Calculated properties

Ga2AlN3 (P3m1), (11-20) surface, 6.4 Å film / SevenNet-l3i5 (machine-learned potential) / surface energy γ: 1.8 J/m²
theta-Al2O3, (0 0 1) surface plane, 22.0 Å thick layer / DFT (PBE) / nearest-neighbor distance averaged over all atoms: 1.796 Å / slab thickness between the outermost nuclei: 21.01 Å / minimum interatomic distance: 1.724 Å
TaNbC2 (C2/m), (0 1 0) surface plane, 6.3 Å thick layer / r2SCAN meta-GGA / density of states N(E) averaged over approximately E_F ± 0.2 eV: 0.379 states/eV per atom
GaInO3 (R32), Mg_In, 1 out of 8 / r2SCAN meta-GGA / net spin magnetisation per cell: 1 μB / largest atomic spin magnetic moment: 0.065 μB
ScAlO3 (R3c), (11-20) surface plane, 7.6 Å thick layer / DFT (PBEsol) / conduction band minimum below the vacuum level: 2.9 eV
β-Sn3N4, (0001) surface plane, 8.6 Å thick layer / HSE06 hybrid DFT (remark: doubtful: the cell's symmetry or starting geometry may have kept it from a lower structure) / calculated minimum direct band gap: 1.022 eV [measured: bulk Sn3N4 (Fd-3m): band gap = 1.6 eV (powder, soft X-ray absorption and emission spectroscopy)]
SnSiO4 (C2221), (1 1 0) surface plane, 15.8 Å thick layer / DFT (PBE) / surface energy γ: 0.5 J/m²
Bi4Te3S3, isolated sheet / PBE+rVV10L / conduction band minimum below the vacuum level: 5.1 eV
HfNbC2 (P3m1), P substituting for C, 1 in 18 / r2SCAN meta-GGA / lattice parameter along the a axis: 3.229 Å / cell length c: 5.350 Å / average nearest-neighbor distance at the 8-coordinate dopant site: 2.478 Å / volume change per atom: 2.652 %
Cu, (001) surface slab, with a thickness of about 11 Å / PBE+D3(BJ) / vacuum work function: 4.5 eV
GaAl3B2N6 (Cm), V_B× (site 2 of 2), supercell of 36 atoms / DFT (PBEsol) / net spin magnetisation per cell: 1 μB / largest atomic spin magnetic moment: 0.310 μB
Ge2Si (I-4m2), Sn_Ge (next to 4 Ge), 1 out of 20 / HSE06@PBE / calculated maximum gap around the Fermi energy: 0.982 eV / calculated energy separation between the highest filled and lowest empty states: 0.982 eV
Al6N5P (P3m1), V_Al× (site 1 of 6), supercell of 36 atoms / r²SCAN+rVV10 (remark: doubtful) / density of states N(E) averaged over approximately E_F ± 0.4 eV: 0.154 states/eV per atom
Mo2AlN3 (R32) / DFT (PBEsol) / calculated density: 7.643 g/cm³ / nearest-neighbor distance averaged over all atoms: 2.083 Å / lattice parameter along the a axis: 4.907 Å / cell length c: 16.31 Å / average distance from Al to its 6 nearest neighbors: 2.071 Å
TaWSi4 (Cmmm), (010) surface, 8.0 Å film / DFT (PBE) / density of states N(E) averaged over approximately E_F ± 0.2 eV: 0.379 states/eV per atom
Li2TaNbO6 (Amm2), (0 1 0) surface plane, 6.6 Å thick layer / DFT-LDA / conduction band minimum below the vacuum level: 4.2 eV